Computed values

Q: What does N12 give for CaZnSi2N4 [I-4]?
A: The C44 is 133.1 GPa, the polycrystalline Poisson's ratio ν (Hill average) is 0.293, the polycrystalline longitudinal elastic wave velocity vl is 8.132 km/s, the transverse acoustic velocity vT in polycrystalline form is 4.400 km/s and the elastic-constant Debye temperature TD is 658.0 K.

Q: What does GGA-PBEsol give for Ge4Sn5SiC6 [Cm, monoclinic]?
A: The formation energy per atom is 0.6 eV per atom.

Task: estimate the SCAN+rVV10 result for a (001) slab of ScNbGe [P4/nmm, tetragonal] (7.4 Å thick layer).
Answer: density of states within about 0.2 eV of the Fermi energy 0.781 states/eV per atom

Task: estimate the r²SCAN result for TaPt8 [I4/mmm, tetragonal].
Answer: density of states within about 0.2 eV of the Fermi energy 0.827 states/eV per atom

Q: What does r²SCAN give for the (10-10) surface of Ti2PtAl3 [P63/mmc] (4.5 Å film)?
A: The density of states within about 0.2 eV of the Fermi energy is 0.780 states/eV per atom, the electron spin polarization in an energy window around EF is 7.96 % and the maximum local spin moment is 0.736 Bohr magnetons.

Task: estimate the MACE-MPA-0 (machine-learned potential) result for the (101) surface of CaSnS2 [P4/nmm] (7.6 Å film).
Answer: E_surf 0.4 J m-2

Q: What does GGA-PBEsol give for neutral antisite In on the Pd sublattice (In(Pd)) in Zr2Pd2Ag2InAl [P-4m2, tetragonal] (32-site supercell)?
A: The density of states within about 0.4 eV of the Fermi energy is 0.347 states/eV per atom.

Task: estimate the r²SCAN result for Ir8Rh2Co [C2/m, monoclinic].
Answer: magnetic moment per atom 0.2 Bohr magnetons per atom

Task: estimate the GGA-PBEsol result for chromium diarsenide [C2/m, monoclinic].
Answer: V/N 15 Å^3/atom

Q: What does GGA-PBEsol give for Ti3GaC [R-3m]?
A: The density of states within about 0.4 eV of the Fermi energy is 0.656 states/eV per atom.

Q: What does HSE give for a (0001) slab of cobalt [P6/mmm, hexagonal] (8.0 Å thick layer)?
A: The calculated bandgap energy is 0.0 eV.
As measured, bulk Co (P63/mmc) has a band gap of 0 eV (a metal, no gap).

Q: What does vdW-DF2 give for a substitutional Hf impurity at the Nb site (Hf(Nb)) in NbW6Mo [Cmmm, orthorhombic] (1-in-4 replacement)?
A: The density of states within about 0.4 eV of the Fermi energy is 0.445 states/eV per atom.

Q: What does r²SCAN give for a substitutional P impurity at the Se site (P(Se)) (next to 2 Cd and 2 Zn) in Cd3Zn5S5Se3 [Cm, monoclinic] (1-in-6 replacement)?
A: The substitutional energy is 2.1 eV.

Q: What does r²SCAN give for La4PtSeTe2 [Imma]?
A: The formation energy per atom is -1.8 eV per atom.

Q: What does HSE give for a substitutional Au impurity at the Pd site (Au(Pd)) in Ca3PdAg2 [P4/mmm, tetragonal] (1-in-4 replacement)?
A: The substitutional energy is 0.1 eV.

Q: What does MACE-MPA-0 (machine-learned potential) give for FeRhAl2 [P4/mmm]?
A: The polycrystalline shear modulus in the Voigt-Reuss-Hill approximation is 117.9 GPa, the Young's modulus (Voigt–Reuss–Hill average) is 294.3 GPa, the C11 is 318.1 GPa, the C12 is 126.7 GPa, the C13 is 127.9 GPa and the C33 is 353.7 GPa.